WS2 [P63/mmc], 2D sheet, layer count 4 / DFT (LDA) / CBM depth below vacuum: 4.4 eV [measured: WS2 (R3m): electron affinity = 3.62 eV (film, 1 layer, inverse photoemission with UPS)]
cristobalite-type GeO2 [P41212], (001) surface, 7.3 Å thick / DFT (LDA) / CBM depth below vacuum: 5.7 eV
GeSSe, 2D sheet / hybrid DFT (HSE06) (remark: doubtful) / CBM depth below vacuum: 5.2 eV
GaTe, 2D sheet / DFT (PBEsol) / CBM depth below vacuum: 3.8 eV
ZnLiKS2 [I-4m2], (100) surface, 7.8 Å thick / MS2 / CBM depth below vacuum: 2.5 eV
In4Te2SeS, sheet / DFT (PBE) / CBM depth below vacuum: 4.4 eV
InS [P63/mmc], sheet, 2 layers / PBE+D3(BJ) / CBM depth below vacuum: 4.7 eV
InTe [P63/mmc], 2D sheet, 1-layer / r2SCAN+D3(BJ) / CBM depth below vacuum: 3.7 eV
ZrSSe [P3m1], 2D sheet, layer count 2 / SCAN (remark: doubtful) / CBM depth below vacuum: 5.3 eV
MgZnCl4 [C2/m], sheet, 2 layers / DFT (LDA) / CBM depth below vacuum: 3.8 eV
InLiSe2 [Pna21], (010) surface, 12.8 Å thick / DFT (PBE) / CBM depth below vacuum: 4.2 eV
SnSi2Ge3 [I-4m2], (100) surface, d_slab = 6.1 Å, hydrogen termination / RPBE / CBM depth below vacuum: 3.2 eV